Computed values

Experimentally, TiB2 (P6/mmm) has a bulk modulus of 260 GPa (powder, high-pressure X-ray diffraction). DFT (r2SCAN) predicts that AlB2-type TiB2 has a bulk modulus K of 261 GPa.
optB88-vdW gives Ag3Bi in Pm-3m a bulk modulus K of 76 GPa.
DFT (PBE) gives InCuGa2O4 in P-6m2 a bulk modulus K of 136 GPa.
PET-OMat-S (machine-learned potential) gives Hg2SSe in R-3m a bulk modulus K of 59 GPa.
Experimentally, unstrained BaO2 (I4/mmm) has a bulk modulus of 105 GPa. MACE-MPA-0 (machine-learned potential) gives BaO2 in I4/mmm (on the lattice of SrO2) a bulk modulus K of 156 GPa.
SevenNet-l3i5 (machine-learned potential) predicts that Ta2CrC3 in C2/m has a bulk modulus K of 291 GPa.
Stillinger-Weber (force field) gives CdZnS2 in P3m1 a bulk modulus K of 79 GPa.
DFT (PBEsol) predicts that CsKSe in F-43m has a bulk modulus K of 15 GPa.
SevenNet-l3i5 (machine-learned potential) gives Zr2VN3 in Immm a bulk modulus K of 256 GPa.
As measured, Mg2Si (Fm-3m) has a bulk modulus of 57 GPa. optB88-vdW predicts that Mg2Si in Fm-3m has a bulk modulus K of 58 GPa.
MACE-MPA-0 (machine-learned potential) gives MnFe2Co in P-6m2 a bulk modulus K of 152 GPa.
WC gives LiBeP in P4/nmm (on the lattice of LiBeAs) (remark: doubtful) a bulk modulus K of 42 GPa.
DFT (PBEsol) gives CsSnCl3 in Pm-3m (on the lattice of CsGeCl3) a bulk modulus K of 52 GPa.
Experiment gives Ge (diamond cubic, Fd-3m) a bulk modulus of 77 GPa. DFT (PBE) gives simple cubic Ge a bulk modulus K of 68 GPa.
DFT-LDA gives GeSSe in P3m1 a bulk modulus K of 45 GPa.
PBE+D3(BJ) gives Ga2SeS in P6_3mc a bulk modulus K of 32 GPa.
MACE-MPA-0 (machine-learned potential) gives ZnCdGe2O6 in R3 a bulk modulus K of 97 GPa.
Experimentally, MgS (Fm-3m) has a bulk modulus of 78.9 GPa (powder, high-pressure equation of state). DFT-LDA predicts that rock-salt MgS in Fm-3m has a bulk modulus K of 78 GPa.
PET-OMat-S (machine-learned potential) predicts that HfNb in P2_1/m has a bulk modulus K of 117 GPa.
DFT (PBEsol) gives C15 HfZn2 in Fd-3m a bulk modulus K of 125 GPa.
GFN1-xTB (tight binding) gives B5P3AsSb in R3m a bulk modulus K of 154 GPa.
DFT (PBEsol) gives Sn4SeTe3 in P4/mmm a bulk modulus K of 49 GPa.
EAM (force field) predicts that Co2Cu in I4/mmm has a bulk modulus K of 154 GPa.
MACE-MPA-0 (machine-learned potential) predicts that MgZnGe2O6 in R3 has a bulk modulus K of 159 GPa.
EAM (force field) predicts that Fe3CoPdNi7 in Pmm2 has a bulk modulus K of 153 GPa.
PBE+D3(BJ) predicts that HfTe5 in Cmcm has a bulk modulus K of 27 GPa.
MACE-MPA-0 (machine-learned potential) predicts that PdNi3 in Cmmm has a bulk modulus K of 197 GPa.
PET-MAD-S 1.6 (machine-learned potential) predicts that Li2AgHF2 in P-3m1 has a bulk modulus K of 57 GPa.
In the lab, K (Im-3m) shows a bulk modulus of 3.18 GPa (bcc). DFT (r2SCAN) gives body-centered cubic K a bulk modulus K of 3 GPa.
PBE+D3(BJ) predicts that In2TeSe in R3m has a bulk modulus K of 27 GPa.
SevenNet-0 (machine-learned potential) gives Co3Bi2S2 in C2/m a bulk modulus K of 29 GPa.
Measurements on CdTe (Fm-3m) find a bulk modulus of 68.7 GPa (6-coordinate, high-pressure phase). rVV10 gives rock salt CdTe in Fm-3m a bulk modulus K of 48 GPa.